Computed values

Q: What does r2SCAN+rVV10 shifted to the HSE06 gap give for NpNa$_{2}$RbBr$_{6}$ (R3, #146)?
A: The RI (long-wavelength limit) is 1.69, the optical permittivity ε$_{opt}$ is 2.85, the index of refraction at 589 nm is 1.71, the long-wavelength Δn is 0.015, the optical birefringence at 589 nm is 0.019 and the reciprocal dispersive power is 38.

Task: estimate the r2SCAN+U+rVV10 result for CdVCl4 (C2/m).
Answer: effective mass of electrons 0.48 m0

Task: estimate the DFT (r2SCAN) result for Sc3Co2NiSn3 (P-62m).
Answer: plasma frequency 2.35 eV, root mean square (RMS) electron velocity on the Fermi surface 2.76 ×10⁵ m/s, ρ$_{0}$ × λ 27.2 ×10⁻¹⁶ Ω m², min. plasma freq. 1.78 eV, ħω_p (max) 3.20 eV and product of bulk resistivity and mean free path (ρ$_{0λ}$) along the optimal axis 16.0 ×10⁻¹⁶ Ω m²

Q: What does DFT (r2SCAN) give for Ni$_{4}$Y$_{3}$Ge$_{2}$Si$_{2}$ (Immm, #71)?
A: The average interband contribution to Im(ε) in the 800–2500 nm range is 21.

Task: estimate the DFT (r2SCAN) result for HfMg (P$\bar{3}$m1, #164).
Answer: dip position in the reflection spectrum 440 nm and reflectivity at the dip wavelength 58 %

Q: What does hybrid DFT (HSE06) give for CdKAsO$_{4}$ (R$\bar{3}$, #148)?
A: The theoretical min. direct gap is 4.23 eV and the theoretical energy gap including spin-orbit interaction is 4.15 eV.

In the lab, C7H2BrF4NO (P-1) shows a volume of 12.15 Å³/atom (143 K, diffraction).
Task: estimate the r2SCAN+rVV10 result for C$_{7}$H$_{2}$BrF$_{4}$NO (P$\bar{1}$, #2).
Answer: mean atomic volume 11.6 Å3/atom

Q: What does DFT (r2SCAN) give for Rh$_{4}$YLa (F$\bar{4}$3m, #216)?
A: The unscreened free-carrier plasma energy ħω_p is 3.42 eV, the lowest-energy plasmon is 10.22 eV, the −ε$_{1}$/ε$_{2}$ at 633 nm is 0.48, the solar absorptance α$_{s}$ (opaque) is 35 %, the visible light transmission (VLT) through a 10 nm film is 22 % and the average interband contribution to Im(ε) in the 800–2500 nm range is 59.